First-principles data

| compound | space group | case | functional | remark | result | experimental value |
|---|---|---|---|---|---|---|
| In₃GaAsPSb₂ | Cm | - | DFT-r2SCAN | - | mass density 5.385 g cm⁻³; mean nearest-neighbour distance 2.565 Å; length of lattice vector a 14.45 Å; lattice constant b 4.364 Å; c-axis lattice parameter 7.585 Å; lattice parameter β (conventional cell) 99.96 ° | - |
| ZnZr2N | R-3m | - | DFT-PBEsol | - | θ_D from elastic constants 389.6 K | - |
| PdCu₄ | I4/m | uniaxial strain ∥ [001]: +2.25% | MACE-MPA-0 (machine-learned potential) | - | volume per atom 12.8 Å³ per atom | unstrained PdCu4 (P42/m): volume 12.44 Å³/atom (diffraction) |
| HgZn4Te5 | P3m1 | - | DFT-PBEsol | - | volume per atom 29.2 Å³ per atom | - |
| Sr2Ir2AlSi | P4mm | - | DFT-PBEsol | - | computed bandgap 0.00 eV | - |
| Al₄NP₃ | Amm2 | - | MS2 | doubtful: the gap is so narrow that the bands may be crossed or inverted | computed bandgap 0.09 eV | - |
| RbBa₂TlI₆ | R3 | - | DFT-PBEsol | - | volume per atom 51.1 Å³ per atom | - |
| M-YTaO4 | C2/c | - | DFT-r2SCAN | - | avg. NN distance at the Y site (8 neighbors) 2.362 Å | - |
| barium azide | Fddd | in the CaN₆ lattice | DFT-PBEsol | - | lowest zone-center optical phonon frequency (negative if imaginary) -129.9 cm-1; one-third of the trace of the high-frequency dielectric tensor 3.822; direction-averaged n(0) 1.955 | - |
| V2AlC | R3m | - | BEEF-vdW | - | volume per atom 12.0 Å³ per atom | - |
| Ba₅CaSr₃Mg₃ | Cmm2 | - | PET-MAD-S 1.6 (machine-learned potential) | - | G_H 7.74 GPa; Young's modulus (Voigt–Reuss–Hill average) 18.79 GPa; highest zone-center phonon frequency of the computed cell 159.0 cm-1; mixing energy relative to Ba₂SrMg and Ca₂SrMg in the P4/mmm structure 7.340 meV/atom; polycrystalline Poisson's ratio ν (Hill average) 0.214; polycrystalline P-wave velocity 2.678 km/s | - |
| Cd₃ZnSe₃Te | Pm | (010) biaxial strain, ε = -2.4% | DFT-HSE06 | - | lowest zone-center optical phonon frequency (negative if imaginary) 35.02 cm-1 | - |
| Y₆MoO₁₂ | R3̄ | - | PET-MAD-S 1.6 (machine-learned potential) | - | lowest zone-center optical phonon frequency (negative if imaginary) 111.0 cm-1 | - |
| tetragonal scheelite bismuth vanadate | - | uniaxial strain ∥ [001]: +2% | r2SCAN+D3(BJ) | - | energy difference ΔE with respect to the unstrained lattice 1.964 meV/atom; stress along the uniaxial loading direction (positive for tension) 2.475 GPa | - |
| Mo₃S₅Se | R3 | - | rVV10 | - | m_h* (harmonic average over directions) 1.912 m0; G_H 27.88 GPa; Young's modulus (Voigt–Reuss–Hill average) 69.55 GPa; C11 145.7 GPa; C12 16.73 GPa | - |
| Ti₃NbCN₃ | Pmm2 | in the Ti₃VCN₃ lattice | DFT (LDA) | - | average DOS within approximately ±0.2 eV of the Fermi level 0.359 states/eV per atom | - |